melilite-type Dy2Be2GeO7: theory against experiment

Volume
- calculated, r2SCAN: 10.85 Å³/atom
- expt.: 11.06 Å³/atom (diffraction)